r²SCAN gives LiCaAl4 (space group F-43m) a density ρ of 2.16 g cm⁻³, an E_compound − E_competing phases of 56 meV atom⁻¹, an E_coh of 3.19 eV/atom and a density of states at the Fermi level of 0.60 per eV per atom. PBE predicts that Zr₄CN₂S₂ (space group R3̄m) has a formation energy per atom of -1.53 eV/atom. r²SCAN, of the electrons alone, at long wavelengths gives BaGeN₂ (space group Cmce) a refractive index of 2.308 and an optical anisotropy Δn of 0.094. r²SCAN predicts that Hg₂SnSe₄ (space group I4̄2m) has a mean atomic volume of 30.0 Å³/atom. Experiment gives Hg2SnSe4 (I-4) a volume of 27.55 Å³/atom (diffraction). r²SCAN predicts that AgI₂O₅F (space group Pc) has a formation energy per atom of -0.45 eV/atom. anisotropic Eliashberg theory in r²SCAN gives AgAu₂ (space group I4/mmm) an anisotropic Migdal–Eliashberg critical temperature T_c calculated with r²SCAN of 0.0 K. r²SCAN gives RuSbAs (space group Pmn21) a calculated smallest direct gap of 0.84 eV. the learned potential PET-MAD, at its own relaxed structure and not DFT's predicts that HfTc8Ga (space group R3m) has a MLIP-relaxed volume of 14.96 Å³/atom, a MLIP formation energy (MLIP-relaxed structures) of -0.101 eV/atom and a machine-learned force field energy above the hull of competing phases at MLFF-optimised geometries of 124 meV atom⁻¹. a relaxation time of 10 fs in r²SCAN with spin-orbit coupling gives KNbCl₆ (potassium hexachloroniobate(V)) (space group F4̄3m) (temperature: 600, doping: 21) a power factor S²σ at optimal electron doping at 600 K for a relaxation time of 10 fs of 34.8 μW/(cm K²) and a p-type PF_max (600 K, τ = 10 fs) of 44.1 μW/(cm K²). r²SCAN+rVV10 gives CsNa₂Sb (space group Pmmn) a density ρ of 3.28 g cm⁻³, an E_compound − E_competing phases of 2 meV atom⁻¹ and an E_coh of 2.02 eV/atom. r²SCAN gives Li₆Sb (space group R3̄m) a mean atomic volume of 18.4 Å³/atom. r²SCAN predicts that In₂SiF₆ (space group Fm3̄m) has a density ρ of 4.11 g cm⁻³, an E_compound − E_competing phases of 23 meV atom⁻¹ and an E_coh of 4.37 eV/atom. r²SCAN+rVV10 gives La₄B₂N₅ (space group C2/m) a formation energy per atom of -1.59 eV/atom. the Bethe-Salpeter equation (on r²SCAN's bands) predicts that K₂MgH₄ (space group I4/mmm) has a lowest singlet exciton binding energy from the Bethe–Salpeter equation of 0.848 eV and an E(S_1) − E(T_1) of 366.6 meV. r²SCAN gives B2 ScRu a √⟨v_F²⟩ of 7.01 10⁵ m/s. r²SCAN gives Mg(ClO2)2 (space group C2) a mean atomic volume of 15.4 Å³/atom.